DFT results

We ran PET-OMAD-S (machine-learned potential) on PtPdGe2 (platinum palladium germanide) (space group #26) and found that its heat of formation is -0.52 eV atom⁻¹.
When a neutral selenium-on-sulfur antisite (site 1 of 2) in Cd5S2SeTe2 (space group #8) (supercell of 30 atoms) is calculated with GGA-PBEsol, the theoretical HOMO-LUMO energy gap ΔE_HL is 0.000 eV.
When a neutral missing silicon atom (next to 1 Ge and 3 Sn) in Si4Ge3Sn (space group #156) (supercell of 32 atoms) is calculated with GGA-PBE, the mean outward displacement of first-shell atoms from the defect site is -0.274 Å and the largest displacement of a host atom is 0.276 Å.
When the (110) intermetallic V2RuFe surface (space group #123) (film 6.2 angstroms in thickness) is calculated with GGA-PBEsol, the density of states within about 0.2 eV of the Fermi energy is 1.071 states/eV per atom and the spin polarisation in the vicinity of the Fermi level is 11.66 %.
When MgZnO2 (alloy, P63mc) is measured, the band gap is 4.5 eV (film). When a nitrogen-on-oxygen substitution in MgZnO2 (magnesium zinc oxide) (space group #166) (+2.4% (0001) biaxial strain ({111} of the parent cubic lattice), 1 out of 14 replaced) is calculated with GGA-PBEsol, the theoretical width of the largest electronic gap close to E_F is 1.747 eV and the theoretical HOMO-LUMO energy gap ΔE_HL is 0.000 eV.
When the (11-20) NaBiSeTe surface (space group #160) (film 4.4 angstroms in thickness) is calculated with GGA-PBE, the nearest-neighbor distance averaged over all atoms is 2.778 Å, the separation of the film's two opposite outermost atomic planes is 2.488 Å and the minimum nearest-neighbour distance is 2.677 Å.
We ran PBE+D3(BJ) on Nb3Se5S (space group #8) and found that its heat of formation is -0.91 eV atom⁻¹.
When a neutral Ga-on-La antisite in LaGaO3 (space group Imma) (30-atom cell) is calculated with GGA-PBEsol, the mean outward displacement of first-shell atoms from the defect site is -0.365 Å and the largest displacement of a host atom is 0.581 Å.